Calculated properties

[r²SCAN+SOC] Ag6Te2Se [C2/m, no. 12] (remark: The undoped crystal's own electrons and holes change the coefficient by 10 μV/K or more up to 10¹⁹ per cm³ at 300 K, up to 10²⁰ at 600 K and up to 10²⁰ at 900 K, and the second set's often at heavier doping and lower temperature too. Those values, of which some even have their sign reversed, hang on the gap, and on giving electrons and holes the same relaxation time. r2SCAN usually makes a gap too narrow. HSE06 gives these bands a gap of 0.07 eV): undoped electrical conductivity over relaxation time along the third principal axis at 300 K = 0.28 ×10¹⁸ per Ω m s, undoped electrical conductivity over relaxation time along the third principal axis at 600 K = 1.1 ×10¹⁸ per Ω m s, undoped electrical conductivity over relaxation time along the third principal axis at 900 K = 2.4 ×10¹⁸ per Ω m s
[r2SCAN] TiCuSi [Pnma, no. 62]: pressure coefficient of the highest-frequency mode = 4.4 cm-1/GPa, mode gamma of the highest-energy phonon = 1.75, minimum mode Grüneisen parameter for frequencies at or above 50 cm-1 = 1.0, elastic bulk modulus = 161 GPa
[r²SCAN+SOC] YIrGe2 [Immm, no. 71] (remark: The undoped crystal's own electrons and holes change the coefficient by 10 μV/K or more up to 10²¹ per cm³ at 300 K, up to 10²¹ at 600 K and up to 10²¹ at 900 K, and the second set's often at heavier doping and lower temperature too. Those values, of which some even have their sign reversed, hang on the overlap, and on giving electrons and holes the same relaxation time. HSE06 gives these bands no gap): intrinsic conductivity normalised by the relaxation time τ at 300 K = 180 ×10¹⁸ per Ω m s, intrinsic conductivity normalised by the relaxation time τ at 600 K = 180 ×10¹⁸ per Ω m s, intrinsic conductivity normalised by the relaxation time τ at 900 K = 180 ×10¹⁸ per Ω m s
[r2SCAN] Ta2Nb3Mo2 [R-3m, no. 166]: plasma frequency along the a axis = 6.6 eV, Drude plasma energy ħω_p in the c direction = 6.3 eV
[r2SCAN] BaGe2P2 [P42mc]: static dielectric constant κ = 18.4
[r2SCAN] KN5 [Pnma]: static dielectric constant κ = 4.2
[r²SCAN and r²SCAN+rVV10] C6H12MgO14P2 [P-1, no. 2]: largest ωLO among the polar modes = 3667 cm-1
[r2SCAN] YPtP [P-6m2, no. 187]: Y RMS displacement per axis at 298 K = 0.080 Å, Pt RMS displacement per axis at 298 K = 0.079 Å, P RMS displacement per axis at 298 K = 0.083 Å
[r²SCAN+SOC] cubic perovskite CsCdCl3, n-type conduction: S at carrier concentration 1e+18 cm⁻³ and T = 300 K = -328 μV/K, S at carrier concentration 1e+19 cm⁻³ and T = 300 K = -147 μV/K, S at carrier concentration 1e+20 cm⁻³ and T = 300 K = -40 μV/K
[r²SCAN+rVV10] BaCa3Te4 [P63/mmc]: Ba RMS displacement per axis at 298 K = 0.106 Å, Ca RMS displacement per axis at 298 K = 0.110 Å, Te RMS displacement per axis at 298 K = 0.103 Å
[r²SCAN+rVV10] PtS2 [P6_3mc, no. 186]: Pt RMS displacement per axis at 298 K = 0.064 Å, S RMS displacement per axis at 298 K = 0.075 Å
[r²SCAN+rVV10] BaAu2GeS4 [I222, no. 23], T/K = 600: phonon frequency below which 50% of the heat is carried for a grain size of 100 nm = 31 cm-1, phonon frequency below which 90% of the heat is carried for a grain size of 100 nm = 73 cm-1
[HSE06] Na3VO4·3H2O [R3, no. 146]: electronic part of the relative permittivity (εel) = 2.58, refractive index (RI) = 1.61, refractive index anisotropy (Δn) = 0.032, normal-incidence reflectivity from ε∞ = 0.054, electronic contribution to the polarizability = 13.0 Å³ per formula unit
[r2SCAN] SrZnF5 [C2/c] (remark: has imaginary modes): softest phonon mode frequency (negative if unstable) = -26 cm-1
[HSE06+SOC] BeAs2 [P2_1/c, no. 14], hole carriers: S at carrier concentration 1e+18 cm⁻³ and T = 300 K = 487 μV/K, S at carrier concentration 1e+19 cm⁻³ and T = 300 K = 292 μV/K, S at carrier concentration 1e+20 cm⁻³ and T = 300 K = 114 μV/K, S at carrier concentration 1e+21 cm⁻³ and T = 300 K = 28 μV/K
[r²SCAN+rVV10] BaAu2SiSe3S [P1], at 300 K: phonon frequency at which cumulative κ_lat reaches 50% of the total = 26 cm-1, phonon frequency at which cumulative κ_lat reaches 90% of the total = 66 cm-1
[HSE06+SOC] Sn3TeSeS [P2_1/m, no. 11], n-type conduction: S at carrier concentration 1e+18 cm⁻³ and T = 600 K = -412 μV/K, S at carrier concentration 1e+19 cm⁻³ and T = 600 K = -234 μV/K, S at carrier concentration 1e+20 cm⁻³ and T = 600 K = -90 μV/K
[PBEsol+U] Na2Cu5Si4O14 [P-1, no. 2]: static dielectric constant κ = 6.5
[r2SCAN] MgZrIrIn [F-43m, no. 216] (remark: signs depend on the cell's orientation): ionic contribution to the Pockels coefficient r41 = -1.25 pm/V
[r2SCAN] Rh2Ge [Pnma, no. 62]: maximum phonon energy = 32 meV
[HSE06] LiNdGe [P-62m, no. 189]: intrinsic conductivity normalised by the relaxation time τ at 300 K = 4.8 ×10¹⁸ per Ω m s, intrinsic conductivity normalised by the relaxation time τ at 600 K = 10 ×10¹⁸ per Ω m s, intrinsic conductivity normalised by the relaxation time τ at 900 K = 15 ×10¹⁸ per Ω m s
[r2SCAN] PdSeO3 [Pnma, no. 62], T/K = 600: median heat-carrier MFP = 15 nm, median group velocity vg of the heat carriers = 2.4 km/s, median phonon scattering time for heat-carrying modes = 5.7 ps
[r²SCAN+SOC] SiAs4Se8 [F-43m, no. 216], n-type conduction (remark: The undoped crystal's own electrons and holes change the coefficient by 10 μV/K or more up to 10¹⁹ per cm³ at 900 K, and the second set's often at heavier doping and lower temperature too. Those values hang on the gap, and on giving electrons and holes the same relaxation time. r2SCAN usually makes a gap too narrow. HSE06 gives these bands a gap of 0.98 eV): maximum PF/τ at 300 K = 7.8 ×10¹⁰ W/(m K² s), maximum PF/τ at 600 K = 21 ×10¹⁰ W/(m K² s), maximum PF/τ at 900 K = 35 ×10¹⁰ W/(m K² s)
[r2SCAN] SrRh2 [Fd-3m, no. 227]: highest lattice vibrational frequency = 216 cm-1, phonon band center = 121 cm-1, ΘD from the first moment of the phonon DOS = 233 K, widest gap in the phonon density of states = 0 cm-1, phonon zero-point energy EZP = 22.6 meV/atom, mass-specific isochoric heat capacity at 298 K = 0.247 J g⁻¹ K⁻¹ [expt.: Debye temperature = 250 K (cubic Laves phase C15 (MgCu2 type), ceramic, calorimetric, specific heat)]